1. RbLuS2 (R-3m): GGA-PBE electron band mass 0.52 m0
2. Ta2NbCo9 (P4/mmm), -0.75% uniaxial strain along [110]: GGA-PBE volume 12.0 Å3/atom
3. CaF2-type cobalt disilicide: r²SCAN+rVV10 lowest zone-center optical phonon frequency (negative if imaginary) 344.0 1/cm
4. ordered Cd0.25Zn0.75S0.5Se0.5 (Cmm2), +0.8% biaxial strain in the (100) plane: GGA-PBE volume 23.4 Å3/atom
5. MnP-type nickel germanide, +0.75% biaxial strain in the (001) plane: PET-OMAD-S (machine-learned potential) total energy per atom referenced to zero strain 0.988 meV per atom, half-trace of the in-plane stress tensor (compression negative) 1.590 GPa
6. LaBiLu2O6 (P-3m1): GGA-PBE lowest zone-center optical phonon frequency (negative if imaginary) -51.07 1/cm
7. GeGa2Te4 (I-4m2), on the lattice of GeSc2Te4: GGA-PBE density of states N(E) averaged over approximately E_F ± 0.2 eV 0.587 states/eV per atom
8. ordered Sn0.5Ge0.25Si0.25 (R3m), -1.2% uniaxial strain along [11-20]: GGA-PBE mean transverse strain ε_trans 0.333 %
9. zinc-blende germanium carbide (F-43m), +3% biaxial strain in the (001) plane: GLLB-SC electron band mass 0.34 m0
10. TaRuRhCo (Pmmm), +3% uniaxial strain along [010]: PET-OMat-S (machine-learned potential) total energy per atom referenced to zero strain 7.010 meV per atom, uniaxial stress σ (positive in tension) 5.295 GPa
11. GaN (P63/mmc): LDA ε_s 47.8; vs measured: GaN (2H, P63mc): static permittivity 8.9
12. Sr2IrVO6 (I4/m), +3% biaxial strain in the (110) plane, other dimensions held: PET-OMAD-S+D3(BJ) (machine-learned potential) total energy per atom referenced to zero strain 27.62 meV per atom, half-trace of the in-plane stress tensor (compression negative) 12.02 GPa
13. Ag3Zn3SnGe (Pm), on the lattice of Pd3Zn3SnGe: GGA-PBEsol mean NN distance 2.676 Å, average of the 12 shortest interatomic distances from the Ag site 2.786 Å
14. Ba2MnNiO6 (P4/mmm): revPBE (remark: doubtful: it includes the strain energy of another functional's geometry) formation energy from the elements -1.84 eV per atom
15. TlInSSe (P4/mmm), +3.6% biaxial strain in the (100) plane: GGA-PBE cell length c 6.059 Å, crystallographic density D_x 6.747 g/cc, mean NN distance 2.960 Å, shortest Se–X distance (X in the first shell) 2.960 Å, distance from selenium to the furthest atom in its first coordination sphere 3.029 Å, strain along the (100) plane normal -3.449 %
16. ordered Zr0.5Ti0.5Se2 (P2/m): r²SCAN+D3(BJ) volume 23.7 Å3/atom; vs measured: volume 23.13 Å³/atom (diffraction)
17. AgC12, freestanding sheet: GGA-PBEsol workfunction 4.26 eV
18. ordered Ti0.25Hf0.75O2 (Cmmm): PET-MAD-S 1.6 (machine-learned potential) volume 12.0 Å3/atom
19. palladium silicide (P6_3/mmc): LDA formation energy from the elements -0.58 eV per atom; vs measured: Pd2Si (P-62m): formation enthalpy -0.828 eV/atom (298 K)
20. ordered Sn0.25Si0.75O2 (R3m): r²SCAN formation energy from the elements -2.52 eV per atom
21. Ga2AlN3 (P3m1), P3m1 order with 17% unlike pairs: r²SCAN+D3(BJ) (remark: doubtful: it includes the strain energy of another functional's geometry) formation energy from the elements -1.05 eV per atom
22. vanadium pentasulfide (Cmmm), at 1.5 GPa: GGA-PBE lattice constant a 4.589 Å, unit cell dimension b 14.63 Å, cell length c 4.490 Å, crystallographic density D_x 2.889 g/cc, mean NN distance 2.254 Å, d_min(V–any atom) 2.196 Å; vs measured: V2S5 (phase not stated) at ambient pressure: density 3 g/cm³ (288 to 298 K)
23. SnGe4Pb (P3m1): GGA-PBE density of states N(E) averaged over approximately E_F ± 0.2 eV 0.119 states/eV per atom, Voigt–Reuss–Hill shear modulus 25.26 GPa, Young's modulus (Voigt–Reuss–Hill average) 63.52 GPa, c11 79.75 GPa, c12 25.61 GPa, c13 24.31 GPa
24. ScAlN2 (P4/mmm): GGA-PBE c33 367.7 GPa, c44 201.1 GPa
25. ordered Mg0.8Zn0.2O (R-3m), -0.5% uniaxial strain along [0001]: GGA-PBEsol mean transverse strain ε_trans 0.097 %
26. InAlN2 (P3m1): GGA-PBEsol total energy with respect to the Pmn21 structure 49.69 meV per atom
27. hafnium silicate (P-3m1), at 1 GPa: GGA-PBE volume 22.4 Å3/atom; vs measured: HfSiO4 (I41/amd) at ambient pressure: volume 10.73 Å³/atom (diffraction)
28. Ge2SiC (Cm): optB86b-vdW density of states N(E) averaged over approximately E_F ± 0.2 eV 0.053 states/eV per atom
29. Bi2Te2Se, freestanding sheet, +1.5% biaxial strain in its plane: LDA mean NN distance 3.022 Å, distance between the outermost atomic planes 7.037 Å, shortest Se–X distance (X in the first shell) 3.055 Å, distance from selenium to the furthest atom in its first coordination sphere 3.055 Å
30. CaCu3Pt4O12 (Im-3): GGA-PBE crystallographic density D_x 9.106 g/cc, mean NN distance 1.994 Å, lattice constant a 7.599 Å, average of the 6 shortest interatomic distances from the Pt site 2.049 Å; vs measured: a = 7.489 Å (diffraction)
31. LiBiSn2O6 (R3): GGA-PBEsol hole eff. mass (directional harmonic avg.) 1.676 m0
32. BAl3As4 (Amm2): GGA-PBEsol lattice constant a 3.842 Å, unit cell dimension b 7.748 Å, cell length c 11.02 Å, crystallographic density D_x 3.962 g/cc, mean NN distance 2.276 Å